Mg3ZnO4 [Pm-3m], +1% uniaxial strain along [110], other dimensions held by HSE06@PBE → calculated direct band gap 4.731 eV
CaZrSn2Si2 [Imm2] by PET-MAD-S 1.6 (machine-learned potential) (remark: doubtful: it relaxed to a cell whose proportions differ from the given one's by over 8%) → bulk elastic modulus 62 GPa
Pb3HfSn2O9 [Cmmm, orthorhombic] by WC (remark: doubtful: it includes the strain energy of another functional's geometry) → heat of formation -1.79 eV per atom
KSrCO3F [P-6m2, hexagonal], +2% (0001) biaxial strain by GLLB-SC → calculated VBM–CBM gap 8.65 eV; vs measured: unstrained KSrCO3F (P-6m2): optical gap = 6.36 eV (single crystal, UV transmission cut-off wavelength)
HfZrNi6 [P-6m2, hexagonal], ε_[11-20] = +2%, uniaxial by DFT-PBE → a 5.297 angstrom, c-axis length 4.280 angstrom, density 9.799 g/cc, mean nearest-neighbour (NN) spacing 2.530 angstrom, minimum distance from Ni to its nearest neighbors 2.485 angstrom, maximum first-shell bond length around nickel 2.898 angstrom
quartz-type boron phosphate [P3121, trigonal] by B3LYP → calculated direct band gap 9.460 eV
Zn5Sn7 [I4mm] by DFT-PBE → electronic density of states near the Fermi level (within about 0.4 eV) 0.450 states/eV per atom
wurtzite silicon carbide by GW (G₀W₀@PBEsol) → calculated direct band gap 4.952 eV; vs measured: SiC (cubic, F-43m): smallest direct gap = 6.0 eV (300 K)
indium monotelluride [P63/mmc, hexagonal] by PET-OMAD-S+D3(BJ) (machine-learned potential) → softest optical mode frequency at q = 0 (negative if unstable) 20.42 cm-1
W2TiVO8 [Pmmm], -1.5% biaxial strain in the (001) plane by DFT-PBE (remark: doubtful) → electronic density of states near the Fermi level (within about 0.4 eV) 0.577 states/eV per atom, elastic strain energy 10.25 meV atom⁻¹, ⟨σ∥⟩ (tension positive) -10.17 GPa
Sn [Pm-3m] by r2SCAN+SOC (remark: doubtful) → electronic density of states near the Fermi level (within about 0.2 eV) 0.514 states/eV per atom
strontium magnesium niobate [P-3m1, trigonal], ε_[11-20] = -0.5%, uniaxial by SCAN → calculated VBM–CBM gap 3.19 eV